When Ti₂Te₃ [R3̄, no. 148] (+3% biaxial strain in the (10-10) plane, other dimensions held) is calculated with DFT (r2SCAN), the DOS near EF (about ±0.2 eV) is 0.776 states/eV per atom, the strain-induced change in total energy is 17.36 meV/atom and the average in-plane stress (tensile positive) is 3.350 GPa.
We ran TASK on PbGe₄ [R3̄m, no. 166] and found that its DOS near EF (about ±0.2 eV) is 0.261 states/eV per atom.
We ran DFT (PBEsol) on calcium carbodiimide (CaCN₂) [I4̄2d, no. 122] and found that its ε(0) is 6.2.
We ran DFT (PBEsol) on ZnGa₂Po₄ [Aem2, no. 39] and found that its ΔHf is -0.13 eV per atom.
When Ga2AlAs2Bi [P3m1] is calculated with GAM, the polycrystalline shear modulus in the Voigt-Reuss-Hill approximation is 26.55 GPa, the aggregate Young's modulus Y (VRH) is 65.93 GPa, the C11 is 78.91 GPa, the C12 is 28.07 GPa, the C13 is 18.89 GPa and the C33 is 93.12 GPa.
We ran DFT-LDA on LiZrIrSi [F4̄3m, no. 216] and found that its V/N is 14.3 Å³/atom.
We ran hybrid DFT (HSE06) on YAB (YAl3B4O12) [R32] (at 16 GPa) and found that its electron effective mass is 1.76 m0.
When monoclinic disilver carbonate (-0.75% uniaxial strain along [100]) is calculated with LAK, the V/N is 13.1 Å³/atom. Measurements on unstrained Ag2CO3 (P21/m) find a volume of 12.57 Å³/atom (diffraction).
When CrFCl₂ [Immm, no. 71] (+1% biaxial strain in the (001) plane) is calculated with r²SCAN+rVV10, the unit-cell edge length a is 3.412 Å, the cell length b is 3.872 Å, the cell length c is 11.40 Å, the crystal density is 3.129 g/cm^3, the avg. NN distance rNN is 2.139 Å and the distance from chromium to the closest atom in its first coordination shell is 1.936 Å.
We ran MACE-MPA-0 (machine-learned potential) on Cr₂Nb₂C₃ [C2/m, no. 12] (remark: without LO-TO splitting) and found that its maximum zone-center phonon frequency (no LO-TO splitting) is 677 1/cm.
When Co₃Ni₃Ge₂Si₄ [Pm, no. 6] (at 16 GPa) is calculated with DFT (PBEsol), the V/N is 10.8 Å³/atom.
We ran DFT (PBEsol) on ZrV5 [Cmmm] (remark: without LO-TO splitting) and found that its maximum zone-center phonon frequency (no LO-TO splitting) is 266 1/cm.